Calculated properties

Formula; Space group; Case; experiment; Method; Volume [Å³/atom]
TiTa2C2; Immm; -; -; HSE12s; 12.6
orthorhombic rubidium palladium selenide Rb₂Pd₃Se₄; Fmmm; -; -; HISS; 27.8
MgTi2C; R3m; -; -; r2SCAN+SOC; 15.5
tetragonal Ba-In-Au-Zn compound BaInAu₂Zn; I4̄m2; -; -; r2SCAN+SOC; 24.5
tetragonal Ca-Ni-Zn compound CaNi₂Zn₂; I4/mmm; -; -; DFT-PBEsol; 15.9
Mo2VRh; P4/mmm; -; -; rSCAN; 14.6
L12 Cu₃Al; Pm3̄m; -; -; WC; 12.0
Be2SSe; I-42d; +1.6% uniaxial strain along [100]; -; DFT-PBEsol; 15.6
trigonal ordered Hf₀.₅Ti₁.₅Si; P3̄m1; -; -; DFT-r2SCAN; 15.8
MgGeAsP; I212121; -; -; DFT-r2SCAN; 23.3
tetragonal strontium hafnium selenide Sr₂HfSe₄; I4/mmm; -; -; OFR2; 28.7
hexagonal Ti-Ni-Cu-Al compound TiNiCuAl; P6₃mc; -; -; EAM (force field); 15.1
tetragonal strontium gold copper silicide SrAuCuSi₂; I4̄m2; +1.6% uniaxial strain along [001]; -; optB88-vdW; 19.1
Ag8SF6; R-3; -; -; DFT-HSE06; 16.7
monoclinic scandium gallium aluminum nitride ScGaAl₂N₄; Cm; -; -; DFT-PBEsol; 11.6
wurtzite CdSe; -; -; volume 28.05 Å³/atom (diffraction); PET-OMat-S (machine-learned potential); 29.9